Calculated properties

HSE06+D3 run on Bi2Sr2O5 in Pnma, no. 62 finished: unit-cell parameter a = 14.076 Å, b lattice parameter = 6.123 Å, unit-cell parameter c = 7.548 Å [experiment: a = 14.293, b = 6.172, c = 7.651 Å (XRD, on the paper's own axes)]
HSE06+D3 run on K2Cd(CN)4 in Fd-3m finished: calculated energy gap = 7.7 eV
r2SCAN0 run on mixed-valence perovskite AuCsBr3 finished: mean atomic volume = 36 Å3/atom
revPBE+D3 run on GdPd3 in Pm-3m finished: mean atomic volume = 17 Å3/atom [experiment: volume 16.98 Å³/atom (diffraction)]
HLE17 run on rock-salt NaBr in Fm-3m, no. 225, on the r2SCAN+rVV10 structure finished: calculated energy gap = 5.7 eV [experiment: band gap 7.7 eV (single crystal)]
r2SCAN+rVV10 run on CrB in Cmcm finished: formation energy from the elements = -0.4 eV per atom [experiment: formation enthalpy -75.3 kJ/mol (298.15 K)]
BLYP run on zinc-blende CuCl finished: optical permittivity ε_opt = 5.08 [experiment: electronic permittivity 3.57 (square of refractive index)]
HSE06 run on monoclinic KClO3 in P21/m finished: calculated energy gap = 7.3 eV [experiment: band gap 8.0 eV (reflection and photoemission yield spectra)]
LDA run on V2CaO6 in C2/m, no. 12 finished: formation energy from the elements = -2.9 eV per atom [experiment: formation enthalpy -2330 kJ/mol (298 K)]
revPBE+D3 run on Ruddlesden-Popper TiSr2O4 in I4/mmm, no. 139 (remark: the highest polar mode's) finished: zone-center TO phonon frequency = 543 cm⁻¹
RPA run on InMnNi2 in Fm-3m, no. 225, on the r2SCAN structure (remark: from α-Mn and fcc In) finished: formation energy from the elements = -0.2 eV per atom [experiment: formation enthalpy -98 kJ/mol (give or take 0.021, by direct reaction calorimetry)]
r2SCAN0 run on Ga3Co in P42/mnm, no. 136 finished: net magnetization = 0.2 μB per atom
BLYP run on Cs3Bi2I6Cl3 in P-3m1 (remark: it relaxed far from the starting structure) finished: unit-cell parameter a = 8.659 Å, unit-cell parameter c = 13.500 Å [experiment: a = 8.244, c = 10.034 Å (trigonal layered <111> halide perovskite, 300 K, synchrotron powder XRD refinement)]
PBE+D3 run on diaspore (AlO2H) finished: mean atomic volume = 7 Å3/atom [experiment: volume 7.38 Å³/atom (diffraction)]
r2SCAN0 run on Ca2Ge in Pnma, on the r2SCAN structure finished: calculated energy gap = 1.5 eV
LDA run on RhGa3 in P42/mnm finished: unit-cell parameter a = 6.402 Å, unit-cell parameter c = 6.490 Å [experiment: a = 6.481, c = 6.527 Å (powder XRD)]
vdW-DF2 run on MnP-type IrSi finished: mean atomic volume = 16 Å3/atom [experiment: volume 13.99 Å³/atom (diffraction)]
r2SCANh run on zinc-blende AlAs in F-43m, no. 216, on the r2SCAN structure finished: calculated smallest direct band-gap energy Eg,dir = 3.11 eV [experiment: smallest direct gap 3.03 eV (zincblende, 300 K, excitonic gap, high impurity content, photoluminescence)]
PBE+D3 run on Sm-211 (CuSm2BaO5) (remark: 4f moments left out) finished: Cu spin magnetic moment ms = 0.54 μB
PBEsol run on TlCl in Pm-3m, no. 221 finished: highest Γ-point phonon frequency including LO-TO splitting = 160 cm⁻¹, zone-center LO phonon frequency = 160 cm⁻¹ [experiment: zone-centre LO phonon 159 cm⁻¹]
r2SCAN, Reuss's bound, as under hydrostatic pressure run on TiOCl in Pmmn, no. 59 finished: K0 = 15 GPa [experiment: bulk modulus 31 GPa (orthorhombic layered oxyhalide, ambient-pressure phase, 300 K, synchrotron x-ray powder diffraction)]
r2SCAN+D4 run on Co2Si in Pnma, no. 62 finished: unit-cell parameter a = 4.833 Å, b lattice parameter = 3.695 Å, unit-cell parameter c = 6.946 Å [experiment: a = 4.918, b = 3.738, c = 7.109 Å (diffraction, on the paper's own axes)]
PBE+D3 run on MnB4 in P21/c finished: Mn spin magnetic moment ms = 0.00 μB
MS2 run on Th3N4 in R-3m finished: unit-cell parameter a = 3.856 Å, unit-cell parameter c = 27.057 Å [experiment: a = 3.873, c = 27.384 Å (diffraction)]